Computed values

PBE+D3 gives cotunnite-type BaH2 a cell volume per atom of 17.9 A^3/atom. When it is measured, the volume is 18.54 Å³/atom (diffraction). r2SCAN+D4 predicts that MgCr2O4 (magnesium chromium oxide) (Fd-3m) has a spin moment of chromium of 2.44 μ_B. Experiment gives MgCr2O4 (Fd-3m) an ordered moment of 2.2 μB (spinel, for Cr). optB86b-vdW predicts that matlockite-type SrClF (P4/nmm) has a ΔHf of -3.50 eV per atom. optB88-vdW predicts that aluminate sodalite Al6Ca4O16W (I-43m) has a computed direct gap Eg^dir of 3.96 eV. r2SCAN+U+rVV10 predicts that MoF5 (molybdenum fluoride) (C2/m) has a ΔHf of -2.62 eV per atom. Experiment gives it a formation enthalpy of -2.3966 eV/atom (monoclinic, 298 K). r2SCAN meta-GGA predicts that zircon-type LuVO4 (I41/amd) (remark: the highest polar mode's) has a zone-center TO phonon frequency of 833 cm⁻¹. rev-vdW-DF2 gives Ce3Ga3Ge2O10S3 (P-62c) a cell volume per atom of 15.6 A^3/atom. DFT-LDA predicts that TlBiTe2 (thallium bismuth telluride) (R-3m) has a computed bandgap energy of 0.08 eV. r2SCAN0 gives La5Si3 (lanthanum silicide) (I4/mcm) a cell volume per atom of 28.4 A^3/atom. In experiments on La5Si3 (I4/mcm), the volume is 28.05 Å³/atom (diffraction). vdW-DF3-opt2 gives BaCuFTe (P4/nmm) a computed direct gap Eg^dir of 0.92 eV. Experimentally, it has a band gap of 2.3 eV. revPBE gives In2Li2Se6Si (Cc) a computed bandgap energy of 1.60 eV. In experiments on it, the band gap is 2.54 eV (powder). r2SCAN0 gives BaMgF4 (barium magnesium fluoride) (Cmc2_1) an effective isotropic shear modulus μ of 35.6 GPa, an orientation-averaged Young's modulus of 89.7 GPa, an orientation-averaged Poisson's ratio of 0.261, a stiffness matrix element C11 of 147 GPa, a stiffness matrix element C12 of 35.3 GPa and a stiffness matrix element C13 of 69.5 GPa. Experiment gives it a shear modulus of 33.18 GPa (orthorhombic, 293 K, Hill average of single-crystal constants, ultrasonic pulse) and a Poisson's ratio of 0.269 (orthorhombic, 293 K, Hill average of single-crystal constants, ultrasonic pulse). B3LYP gives orthorhombic CrO3Sm a cell volume per atom of 11.6 A^3/atom. In experiments on CrO3Sm (Pm-3m), the volume is 11.50 Å³/atom (diffraction). r2SCAN+rVV10 gives C15 Al2Ca an energy of cohesion of 3.60 eV per atom. PBE0 gives L12 LuPd3 a ΔHf of -1.06 eV per atom. RPBE gives alpha-La a stiffness matrix element C33 of 47.5 GPa, a stiffness matrix element C44 of 13.2 GPa and a stiffness matrix element C66 of 14.0 GPa. DFT (PBEsol) gives Tl2TeBr6 (P4/mnc) a computed bandgap energy of 2.00 eV. When it is measured, the optical gap is 2.06 eV (optical). DFT-LDA predicts that body-centered orthorhombic BeH2 has a stiffness matrix element C33 of 100 GPa, a stiffness matrix element C44 of 34.5 GPa and a stiffness matrix element C66 of 28.3 GPa. r2SCAN+rVV10 predicts that sylvite (ClK) has a cell volume per atom of 30.3 A^3/atom. In the lab, ClK (Fm-3m) shows a volume of 31.15 Å³/atom (diffraction). vdW-DF2 gives Na (Im-3m) a P-wave velocity of 3.30 km/s, a transverse acoustic velocity of 1.57 km/s and a Debye temperature TD of 146 K. In the lab, it shows a longitudinal speed of sound of 3310 m/s (293 K), a transverse speed of sound of 1620 m/s (at 12 MHz) and a Debye temperature of 158 K (low-temperature value). B3LYP gives TiRh (P4/mmm) a unit cell dimension a of 2.954 Å and a unit cell dimension c of 3.464 Å. In the lab, it shows a = 2.951, c = 3.354 Å (diffraction). r2SCAN meta-GGA predicts that ordered Ba0.9Sr0.1TiO3 (P4) (geometry optimized at the r²SCAN-D4 level) has a high-frequency dielectric constant of 5.51. r2SCAN+D4 gives rock-salt SrTe a ΔHf of -2.04 eV per atom. revPBE+D3 predicts that Cs2HgSn3S8 (P212121) has a ΔHf of -0.64 eV per atom. BLYP predicts that 1T-ZrS2 (P-3m1) (remark: it relaxed far from the starting structure; of the electrons alone, at long wavelengths) has an index of refraction (n) of 2.15 and an optical birefringence of 1.14. Experimentally, ZrS2 (P-3m1) has a refractive index of 1.74 (along c). revPBE+D3 gives HgCr2S4 (Fd-3m) (remark: D3 may have made this false) a unit cell dimension a of 10.193 Å. As measured, it has a = 10.237 Å (spinel). OFR2 predicts that hcp Os has a bulk elastic modulus of 433 GPa. In experiments on it, the bulk modulus is 389 GPa (hcp, powder, 298 K, isothermal, third-order Birch-Murnaghan fit, quasi-hydrostatic, X-ray diffraction). r2SCANh gives RbOs2O6 (rubidium osmium oxide) (Fd-3m) a unit cell dimension a of 10.086 Å. Experiment gives RbOs2O6 (Fd-3m) a = 10.114 Å (β-pyrochlore). HSE06 with spin-orbit coupling predicts that SrBi2O6 (strontium bismuth oxide) (P-31m) (with r2SCAN cell and atomic positions) has a computed direct gap Eg^dir of 2.94 eV. LAK predicts that layered perovskite O4RuSr2 (I4/mmm) has a bulk elastic modulus of 142 GPa. HSEsol predicts that cubic CdIn2S4 has a cell volume per atom of 22.5 A^3/atom. Measurements on CdIn2S4 (Fd-3m) find a volume of 22.48 Å³/atom (diffraction). r2SCAN+D4 predicts that EuSe2 (europium selenide) (I4/mcm) has a ΔHf of -1.58 eV per atom.